{"formula": "ordered SnSe₀.₅Te₀.₅", "sg": "Cm", "case": "[001] axis strained uniaxially by -0.75%", "xc": "rSCAN", "volume [Å3/atom]": 30.6}
{"formula": "Lu₂La₂N₃F₃", "sg": "Pm", "case": "(001)-plane biaxial strain: -2%", "xc": "r2SCAN", "volume [Å3/atom]": 15.5}
{"formula": "Sn₃C₃Si₂", "sg": "P3m1", "xc": "PBE", "ρ [g/cc]": 5.313, "average nearest-neighbor distance [Å]": 2.116, "unit-cell edge length a [Å]": 3.361, "length of lattice vector c [Å]": 14.33, "mean distance between the carbon site and the 4 closest atoms [Å]": 2.071}
{"formula": "cubic YH₃", "case": "(001)-plane biaxial strain: -1.2%", "observed": "unstrained YH3 (hexagonal close-packed): density = 3.946 g/cm³ (X-ray density)", "xc": "PBEsol", "ρ [g/cc]": 4.606, "average nearest-neighbor distance [Å]": 2.209, "d_min(H–first shell) [Å]": 2.209, "longest center-to-vertex distance in the H coordination polyhedron [Å]": 2.209, "strain perpendicular to the (001) plane [%]": 2.322}
{"formula": "ordered AlAs₀.₅Sb₀.₅", "sg": "R3m", "xc": "PBE+D3(BJ)", "lowest zone-center optical phonon frequency (negative if imaginary) [cm⁻¹]": 58.36}
{"formula": "cubic SrSnO3", "sg": "Pm-3m", "case": "+2% uniaxial strain along [111]", "xc": "TPSS", "elastic strain energy [meV/atom]": 3.449, "axial stress under uniaxial loading (tensile positive) [GPa]": 4.147}
{"formula": "CuAu-I ordered Ga₀.₅In₀.₅As", "case": "(001)-plane biaxial strain: +0.5%", "xc": "PBEsol", "lowest zone-center optical phonon frequency (negative if imaginary) [cm⁻¹]": 56.52}
{"formula": "Ca₂H₃PO₆", "sg": "P-62m", "xc": "SevenNet-0 (machine-learned potential)", "remark": "without LO-TO splitting", "highest phonon wavenumber at q = 0 (without LO–TO splitting) [cm⁻¹]": 3812}
{"formula": "NaGdO2", "sg": "I41/amd", "case": "+2% biaxial strain in the (001) plane", "observed": "unstrained NaGdO2 (I41/amd): volume = 14.28 Å³/atom (diffraction)", "xc": "PBE", "volume [Å3/atom]": 14.8}
{"formula": "AlInN2", "sg": "R-3m", "xc": "PBEsol", "ρ [g/cc]": 6.762, "average nearest-neighbor distance [Å]": 2.139, "unit-cell edge length a [Å]": 3.076, "length of lattice vector c [Å]": 15.27, "mean distance between the aluminum site and the 6 closest atoms [Å]": 2.090}
{"formula": "cubic AlLaO₃", "sg": "Pm-3m", "case": "(111)-plane biaxial strain: +3%", "observed": "unstrained AlLaO3 (perovskite, R-3c): band gap = 5.6 eV", "xc": "GW (G0W0@PBE)", "computed Eg (direct) [eV]": 4.616}
{"formula": "AlCoAg₂F₇ weberite", "xc": "PBE+U", "formation energy from the elements [eV atom⁻¹]": -2.51}
{"formula": "Y₂O₃", "sg": "R-3c", "case": "(0001)-plane biaxial strain: +1.5%", "xc": "PBE", "average electron effective mass [m₀]": 0.50}
{"formula": "AuNaClI", "sg": "Pmm2", "xc": "LDA+U", "hole effective mass mh* harmonically averaged over directions [m₀]": 1.074}
{"formula": "ordered NbS₁.₅Se₀.₅", "case": "isolated sheet, biaxial in-plane strain ε = +1.2%", "xc": "r2SCAN", "remark": "doubtful", "electron work function [eV]": 6.13}
{"formula": "Si₂GeO₆", "sg": "C222", "xc": "r2SCAN", "longest center-to-vertex distance in the Si coordination polyhedron [Å]": 1.612}
{"formula": "SnGeO4", "sg": "Cmmm", "case": "-0.75% uniaxial strain along [010]", "xc": "rigid-ion Morse (force field)", "elastic strain energy [meV/atom]": 0.886, "axial stress under uniaxial loading (tensile positive) [GPa]": -3.592}
{"formula": "Sn₂Li₇", "sg": "Cmmm", "xc": "r²SCAN+rVV10", "mean density of states in a window of roughly ±0.4 eV centred on EF [states/eV per atom]": 0.146}
{"formula": "HFeO₂", "sg": "C2/c", "xc": "PBEsol", "computed energy gap [eV]": 0.25}
{"formula": "SnPbCsI₅", "sg": "Fmmm", "case": "[010] axis strained uniaxially by +1%", "xc": "PBE", "longest center-to-vertex distance in the Cs coordination polyhedron [Å]": 4.237, "average Poisson strain [%]": -0.204}
{"formula": "Ti₂ZrNbO₈", "sg": "Imm2", "xc": "LAK", "remark": "doubtful: it includes the strain energy of another functional's geometry", "formation energy from the elements [eV atom⁻¹]": -3.36}
{"formula": "ordered InSe₀.₅S₀.₅", "sg": "R3m", "xc": "PBEsol+D3(BJ)", "second-order elastic constant C13 [GPa]": 20.25, "second-order elastic constant C33 [GPa]": 49.98, "second-order elastic constant C44 [GPa]": 14.38, "Voigt-Reuss-Hill Poisson ratio ν_VRH": 0.283}
{"formula": "Cs2Se", "sg": "Pnma", "case": "started as Pnma", "xc": "r2SCAN", "energy difference ΔE with respect to the Fdd2 phase [meV/atom]": -66.21}
{"formula": "Ta4NbMoC2N4", "sg": "P3m1", "xc": "MACE-MPA-0 (machine-learned potential)", "K0 [GPa]": 339}